Calculated properties

Measurements on WPbO4 (I41/a) find a formation enthalpy of -1121 kJ/mol (298 K, Kubaschewski's thermochemical tables). We ran rSCAN on scheelite-type WPbO<sub>4</sub> (remark: doubtful: it includes the strain energy of another functional's geometry) and found that its E<sub>f</sub> is -2.10 eV per atom.
We ran PET-OMat-S (machine-learned potential) on Sn<sub>2</sub>Au<sub>7</sub>RbCs<sub>3</sub> [R3m] and found that its E<sub>f</sub> is -0.39 eV per atom.
We ran DFT (PBEsol) on a two-dimensional (2D) nanosheet of Mo<sub>3</sub>TaS<sub>8</sub> and found that its E<sub>f</sub> is -1.00 eV per atom.
We ran WC on Sn<sub>3</sub>Sr [Pm-3m] and found that its E<sub>f</sub> is -0.51 eV per atom.
When WP<sub>2</sub> [Cmc2<sub>1</sub>] is calculated with SevenNet-l3i5 (machine-learned potential), the E<sub>f</sub> is -0.41 eV per atom.
When GaAlO3 [R3c] is calculated with DFT-LDA (remark: doubtful: it includes the strain energy of another functional's geometry), the E<sub>f</sub> is -2.78 eV per atom.
We ran RPBE on WTeMo2O12 [P4] and found that its E<sub>f</sub> is -1.53 eV per atom.
When Pd₂TeSeS₂ [Pc, no. 7] is calculated with DFT-LDA (remark: doubtful: it includes the strain energy of another functional's geometry), the E<sub>f</sub> is -0.29 eV per atom.
We ran MACE-MPA-0 (machine-learned potential) on SnHfSi<sub>2</sub>O<sub>8</sub> [I-4m2] and found that its E<sub>f</sub> is -2.79 eV per atom.
When a two-dimensional (2D) nanosheet of Ga<sub>8</sub>Te<sub>3</sub>SeS<sub>4</sub> is calculated with SevenNet-0 (machine-learned potential), the E<sub>f</sub> is -0.50 eV per atom.
When NbSSe [R3m] is calculated with MACE-MPA-0 (machine-learned potential) (remark: doubtful: it includes the strain energy of another functional's geometry), the E<sub>f</sub> is -0.94 eV per atom.
When Ca<sub>2</sub>SrAsBr<sub>3</sub> [P4/mmm] is calculated with r2SCAN meta-GGA, the E<sub>f</sub> is -2.13 eV per atom.
We ran DFT (PBEsol) on NiCoSi<sub>4</sub> [R-3m] and found that its E<sub>f</sub> is -0.54 eV per atom.
When Fe<sub>2</sub>BaP<sub>2</sub> [I4/mmm] is calculated with PET-OMat-S (machine-learned potential), the E<sub>f</sub> is -0.83 eV per atom.
We ran DFT (PBE) on Ag<sub>2</sub>Au [P-3m1] and found that its E<sub>f</sub> is -0.03 eV per atom.
We ran r2SCAN meta-GGA on InScCdO<sub>4</sub> [R3m] and found that its E<sub>f</sub> is -2.31 eV per atom.
We ran DFT (PBE) on VTaMoNbO8 [Cmm2] and found that its E<sub>f</sub> is -2.35 eV per atom.
When a two-dimensional (2D) nanosheet of ordered MoS<sub>0.5</sub>Se<sub>1.5</sub> [Pmn2<sub>1</sub>] (layer number N = 1) is calculated with PBE+D3(BJ), the E<sub>f</sub> is -0.66 eV per atom.
We ran RPBE on ordered PbS<sub>0.5</sub>Se<sub>0.5</sub> [R-3m] (remark: doubtful: it includes the strain energy of another functional's geometry) and found that its E<sub>f</sub> is -0.51 eV per atom.
When HfV3O8 [Pmmm] is calculated with DFT (PBEsol), the E<sub>f</sub> is -2.67 eV per atom.
When ordered Al<sub>0.75</sub>Ga<sub>0.25</sub>Sb [P3m1] is calculated with r2SCAN+D3(BJ) (remark: doubtful: it includes the strain energy of another functional's geometry), the E<sub>f</sub> is -0.19 eV per atom.
When ordered PbS<sub>0.6</sub>Se<sub>0.4</sub> [R-3m] is calculated with PET-OMat-S (machine-learned potential), the E<sub>f</sub> is -0.56 eV per atom.
When NaLi3H4 [Pm-3m] is calculated with PET-OMAD-S (machine-learned potential), the E<sub>f</sub> is -0.33 eV per atom.
We ran PBE+D3(BJ) on a two-dimensional (2D) nanosheet of ZnPbTe<sub>2</sub> [P6<sub>3</sub>mc] (layer number N = 1) and found that its E<sub>f</sub> is -0.08 eV per atom.